Simulation summary

Ba₂HfMnO₆ (#123); SevenNet-l3i5 (machine-learned potential) (remark: not the ground state); mean atomic volume: 13.8 Å³ per atom
tungsten(VI) sulfide (#221), +1.2% equibiaxial strain in (111); rev-vdW-DF2 (remark: doubtful); lowest zone-centre optic mode frequency (negative when imaginary): 46.72 cm-1
Mg₃Sb (#221); DFT (LDA); mean atomic volume: 21.5 Å³ per atom
SnPbS₂ (#129); DFT-PBEsol (remark: without LO-TO splitting); highest-frequency Γ mode without LO–TO splitting: 208 cm-1
3C-carborundum (#216); DFT-r2SCAN (remark: doubtful: it includes the strain energy of another functional's geometry); formation energy: -0.36 eV atom⁻¹; vs experiment: formation enthalpy = -65 kJ/mol (β, cubic, 298 K)
As₂Te₂Se (#160); DFT (LDA) (remark: doubtful: it includes the strain energy of another functional's geometry); formation energy: -0.04 eV atom⁻¹
ordered Ga₁.₅Al₀.₅O₃ (#146); revPBE; formation energy: -1.93 eV atom⁻¹
GeSi₂ (#119), +2% strain along [001], no Poisson relaxation; DFT-PBE; lowest zone-centre optic mode frequency (negative when imaginary): 100.3 cm-1
Li₃Mg₃Ag₂ (#38); PET-OMat-S (machine-learned potential) (remark: without LO-TO splitting); highest-frequency Γ mode without LO–TO splitting: 362 cm-1
SrCaTi2O6 (P4mm); DFT-r2SCAN; harmonic mean of the directional hole effective masses: 1.292 mₑ
CeLaSb₂Te₂ (#99); PET-OMat-S (machine-learned potential); lowest zone-centre optic mode frequency (negative when imaginary): 53.40 cm-1
GaAl₂P₂Sb (#156); DFT-PBE; formation energy: -0.36 eV atom⁻¹
bcc elemental chromium; DFT (LDA); mean atomic volume: 10.8 Å³ per atom; vs experiment: volume = 11.99 Å³/atom (diffraction)
Sr₂Zn₃As₂O₂ (#139); revPBE; computed smallest direct gap: 0.812 eV
Fe₄Co₃Ni (#25), -2% equibiaxial strain in (010); DFT-PBEsol (remark: doubtful); density of states within about 0.2 eV of the Fermi energy: 1.441 states/eV per atom; degree of spin polarisation around E_F: 27.42 %; highest spin moment of any atom: 2.112 Bohr magnetons; elastic strain energy: -2.234 meV/atom; mean in-plane stress σ_∥ (positive = tensile): -6.579 GPa
WAg (#221); MACE-MPA-0 (machine-learned potential); mean atomic volume: 16.7 Å³ per atom